First-principles data

With DFT (PBEsol), we obtain for Na2GeBr2Cl2 (No. 65) ([010] axis strained by +3%, remaining dimensions unchanged) (remark: without LO-TO splitting) a highest optical phonon frequency at Γ of 207 cm⁻¹.

Calculations on CdB2O4 (Cccm) with DFT (PBEsol) (remark: without LO-TO splitting) yield a highest optical phonon frequency at Γ of 1218 cm⁻¹.

Calculations on In2GeBi2 (No. 12) (fixed In2SnBi2 cell) with DFT (PBEsol) (remark: without LO-TO splitting) yield a highest optical phonon frequency at Γ of 111 cm⁻¹.

With DFT (PBEsol), we obtain for CuI (F-43m) (on the lattice of CuAt) (remark: without LO-TO splitting) a highest optical phonon frequency at Γ of 101 cm⁻¹. In the lab, unstrained CuI (F-43m) shows a highest zone-centre phonon of 133 cm⁻¹ (single crystal, 80 K, Raman).